Calculated properties

Formula & Space group & System & Functional & Remark & Result & expt. \\
\hline
Ti3TaNb2GeSi2 & Cm, No. 8 & - & r²SCAN & - & average DOS within approximately ±0.4 eV of the Fermi level 0.738 states/eV per atom; ΔE relative to the Amm2 configuration -0.111 meV atom⁻¹ & - \\
Sc2GeO4 & Fd-3m, No. 227 & - & LDA & - & calculated Eg^dir 2.505 eV & - \\
caesium hexafluorobromate & R-3m, No. 166 & - & GGA-PBEsol & - & crystal density 3.665 g/cm³; mean nearest-neighbour distance 2.039 Å; cell length a 8.019 Å; c lattice constant 7.977 Å; average of the 12 shortest interatomic distances from the Cs site 3.185 Å & - \\
β-tetrathiafulvalene (C6H4S4) & - & - & DD-r2SCANH & - & calculated energy gap 3.58 eV & - \\
C7H5Br2NO2 & P-1, No. 2 & external pressure of 3 GPa & SevenNet-l3i5+D3(BJ) (machine-learned potential) & doubtful: it relaxed to a cell whose proportions differ from the given one's by over 8% & average volume per atom 10.3 Å³/atom & C7H5Br2NO2 (P-1) at ambient pressure: volume = 12.35 Å³/atom (293 K, diffraction) \\
In3GaAs2Sb2 & Fmm2, No. 42 & biaxial ε∥ = -1.5%, (001) plane & LDA & - & average volume per atom 28.7 Å³/atom & - \\
LuNb2Al4 & I4/mmm, No. 139 & - & AM05 & - & average DOS within approximately ±0.2 eV of the Fermi level 0.487 states/eV per atom & - \\
Ga3In3P2Sb4 & Cm, No. 8 & biaxial ε∥ = -1.5%, (001) plane & r²SCAN & - & average volume per atom 28.1 Å³/atom & - \\
HfFe2Ge & Fm-3m, No. 225 & - & HSE & - & heat of formation 0.03 eV/atom & - \\
AcAgSeO6 & P312 & - & rMS-RPBEl & - & heat of formation -1.04 eV/atom & - \\
CsClF2 & R-3m, No. 166 & - & SCAN & doubtful: it includes the strain energy of another functional's geometry & heat of formation -1.84 eV/atom & - \\
Mg2RhCuO6 & R3, No. 146 & uniaxial [11-20] strain of +3% & SevenNet-l3i5 (machine-learned potential) & - & strain energy per atom 3.551 meV atom⁻¹; tension-positive uniaxial stress 3.719 GPa & - \\
C6H6AlIO2 & P-1, No. 2 & - & rVV10 & - & average volume per atom 12.2 Å³/atom & - \\
AsBi3Se2Te4 & Imm2, No. 44 & constrained to the InBi3Se2Te4 lattice & GGA-PBEsol & - & average DOS within approximately ±0.2 eV of the Fermi level 0.610 states/eV per atom & - \\
Mg5TeSe4 & Immm, No. 71 & - & HSE & - & average volume per atom 21.5 Å³/atom & - \\
Li2Al2SiS6 & Cc, No. 9 & - & r2SCAN+SOC & - & average volume per atom 20.6 Å³/atom & - \\
MnRuRhGe & F-43m, No. 216 & biaxial ε∥ = -2%, (001) plane & LDA & - & average DOS within approximately ±0.2 eV of the Fermi level 0.597 states/eV per atom; average vF 2.234 10⁵ m/s; spin polarization around the Fermi energy 85.23 %; max. atomic spin moment ms 3.112 μ_B; MAE (positive for easy axis) 0.055 meV atom⁻¹; E_MCA/V (easy axis positive) 0.692 MJ/m³ & - \\
disodium acetylide & Immm, No. 71 & - & r²SCAN & - & heat of formation 0.05 eV/atom & Na2C2 (I41/acd): formation enthalpy = 4.1 kcal/mol \\
Mg3Hg2SeTe4 & R3m, No. 160 & - & r²SCAN & - & heat of formation -0.75 eV/atom & - \\
C6H3F3 & C2/c, No. 15 & external pressure of 3 GPa & rVV10 & doubtful & direction-averaged hole mass mh (harmonic mean) 5.769 m_e & - \\
CdZrF6 & R-3 & - & r²SCAN & doubtful: the cell is unstable against strain in DFT & modulus of rigidity (Hill average) 10.86 GPa; Young's modulus (Voigt–Reuss–Hill average) 19.49 GPa; elastic stiffness constant C11 18.89 GPa; elastic stiffness constant C12 -12.91 GPa; elastic stiffness constant C13 8.33 GPa; elastic stiffness constant C33 36.25 GPa & - \\
MgCdZn4O6 & P3, No. 143 & - & HSE & - & calculated Eg^dir 2.562 eV & - \\
C14H14Cl2N2OZn & P-1, No. 2 & external pressure of 3 GPa & r2SCAN+D3(BJ) & doubtful & direction-averaged hole mass mh (harmonic mean) 1.884 m_e & - \\
Pb2NbSnO6 & P4/mmm & - & r²SCAN & doubtful: two programs disagree under PBEsol & c lattice constant 8.167 Å & - \\
Rb2Ag2ZrSe4 & C222, No. 21 & external pressure of 2 GPa & HSE & - & maximum distance from Se to its first-shell neighbors 2.659 Å; relative change in volume ΔV/V0 -7.721 % & - \\
SrSi2-type barium silicide & - & biaxial ε∥ = -1.5%, (001) plane & r²SCAN & - & lowest zone-centre optic mode frequency (negative when imaginary) 60.37 1/cm & - \\
FePt3Ni4 & Immm & - & GGA-PBEsol & - & heat of formation -0.12 eV/atom & - \\
InAl3PAs3 & Pmm2, No. 25 & uniaxial [001] strain of -2.4% & r²SCAN & - & average volume per atom 23.3 Å³/atom & - \\
C12H28NiP2Se4 & P21/c, No. 14 & external pressure of 3 GPa & HSE & - & calculated energy gap 2.95 eV & - \\
Bi2AsS2 & C2/m, No. 12 & - & r²SCAN & - & calculated energy gap 0.52 eV & - \\
L12 NbRu3 & Pm-3m & - & GGA-PBEsol & - & elastic stiffness constant C44 187.0 GPa; polycrystalline Poisson's ratio ν (Hill average) 0.286; aggregate compressional wave velocity VP 6.545 km/s; polycrystalline shear wave velocity 3.580 km/s; elastic Debye temperature θD 489.9 K & - \\
ZrPtGe2 & P4/nmm, No. 129 & external pressure of 2 GPa & r²SCAN & - & relative change in volume ΔV/V0 -1.412 % & - \\